LDA predicts that SiO2 [P6222] has a volume of 13.7 Å³/atom. In the lab, SiO2 (P6222) shows a volume of 13.23 Å³/atom (diffraction).
vdW-DF gives a nanosheet of WMoS4 (uniaxial strain of +1% in the sheet plane, transverse to the shortest primitive vector) an ionization potential of 5.84 eV.
PET-OMAD-S (machine-learned potential) gives HfNi4Sn [#216] ((001)-plane biaxial strain: -2%) a volume of 13.0 Å³/atom.
PBE+U predicts that Fe2Tc2O7 [#141] has a largest spin moment on one atom of 3.760 μB.
LDA gives L12 NbIr3 a formation energy of -0.63 eV/atom.
PBE gives VMnN [I41md] (+1.5% uniaxial strain along [100]) (remark: doubtful) a density of states within about 0.2 eV of the Fermi level of 0.535 states/eV per atom, a spin polarisation near the Fermi level of -30.04 %, a largest spin moment on one atom of 1.758 μB, an energy relative to the unstrained cell of 1.927 meV/atom and a uniaxial stress, positive in tension of 4.151 GPa.
RPBE gives RuNi [#166] a density of states within about 0.2 eV of the Fermi level of 1.391 states/eV per atom and a mean Fermi velocity of 3.545 10⁵ m/s.
r2SCAN predicts that Si7C6Ge [#8] (P = 4 GPa) has a longest distance from Si to its first shell of neighbours of 2.289 Å and a change in volume of -3.579 %.
EAM (force field) predicts that Ni9Pt2Co [P4/mmm] has a volume of 11.3 Å³/atom.
rVV10 predicts that SnZnS2 [#6] (remark: without LO-TO splitting) has a highest zone-center phonon of 299 cm-1.
PBE0 gives YScAl2N4 [#25] ((100)-plane biaxial strain: -2.25%) a calculated smallest direct gap of 2.829 eV.
PET-OMat-S (machine-learned potential) gives Co2Ni5 [#71] (+2% uniaxial deformation along [100]) a volume of 10.9 Å³/atom.